First-principles data

SiSn [P6₃mc, #186] was studied in optB88-vdW, where its mean atomic volume equals 28.5 Å^3/atom. Measurements on TaO2 (I41/a) find a volume of 11.31 Å³/atom (diffraction). Within SevenNet-0 (machine-learned potential), TaO₂ (tantalum dioxide) [Pa3̄, #205] is found to have a mean atomic volume of 11.2 Å^3/atom. LiBiO₃ (lithium bismuthate) [R3̄c, #167] was studied in RPBE+D3, where its mean atomic volume equals 12.4 Å^3/atom. Within PBEsol, Ta₂W₃CrC₆ [Cm, #8] is found to have a mean atomic volume of 10.3 Å^3/atom. Within rev-vdW-DF2, CdGeO2 [P4mm] (at 1 GPa) (remark: doubtful: it relaxed to a cell whose proportions differ from the given one's by over 8%) is found to have a mean atomic volume of 13.9 Å^3/atom. Within LDA, AuSbMo₂O₈ [P2, #3] is found to have a mean atomic volume of 12.5 Å^3/atom. Within PBEsol, Li2FeCuO4 [I-4m2] is found to have a mean atomic volume of 8.4 Å^3/atom. In the lab, unstrained SiO2 (P6222) shows a volume of 13.23 Å³/atom (diffraction). β-quartz silica (+2% (101̄0) biaxial strain) was studied in PBEsol, where its mean atomic volume equals 14.1 Å^3/atom. GaIn₃P₄ [Cm, #8] was studied in PET-MAD-S 1.6 (machine-learned potential), where its mean atomic volume equals 24.3 Å^3/atom. TaMo₇ [C2/m, #12] (at 16 GPa) was studied in PBE, where its mean atomic volume equals 15.3 Å^3/atom. Experiment gives unstrained Ti3Al (P63/mmc) a volume of 16.72 Å³/atom (300 K, diffraction). alpha2-trititanium aluminide (-1.5% (0001) biaxial strain) was studied in MACE-MPA-0 (machine-learned potential), where its mean atomic volume equals 16.3 Å^3/atom. Experiment gives BaAg2S2 (P-3m1) a volume of 23.97 Å³/atom (diffraction). BaAg2S2 [P-3m1] was studied in PBE+D3(BJ), where its mean atomic volume equals 23.8 Å^3/atom.